Computed values

formula; symmetry; system; expt.; method; remark; result
RbKLi2Se2; P4mm; -1.5% biaxial strain in the (110) plane; -; r2SCAN; -; "a-axis length 4.534 Å; length of lattice vector c 7.292 Å; mass density 3.283 g/cc; mean nearest-neighbor separation 2.876 Å; shortest Rb nearest-neighbour distance 3.382 Å; longest Rb–X distance (X = first-shell neighbor) 3.446 Å"
tetragonal Mg₂Y₆Ga₃Si; I4mm, no. 107; (001) biaxial strain, ε = -0.8%; -; r2SCAN; -; "a-axis length 5.097 Å; length of lattice vector c 22.00 Å; mass density 4.761 g/cc; mean nearest-neighbor separation 3.089 Å; shortest Y nearest-neighbour distance 3.037 Å; longest Y–X distance (X = first-shell neighbor) 3.604 Å"
cubic perovskite BaNbO₃; -; 15 GPa; BaNbO3 (Pm-3m) at ambient pressure: a = 4.039 Å (diffraction); r2SCAN; -; "a-axis length 4.005 Å; mass density 7.191 g/cc; mean nearest-neighbor separation 2.168 Å; shortest O nearest-neighbour distance 2.003 Å; longest O–X distance (X = first-shell neighbor) 2.003 Å; ΔV/V_0 -6.728 %"
trigonal W₂CrSe₄Te₂; P3m1, no. 156; -; -; r²SCAN+rVV10; "not the ground state; doubtful"; "a-axis length 3.347 Å; length of lattice vector c 20.75 Å; mass density 8.176 g/cc; mean nearest-neighbor separation 2.557 Å"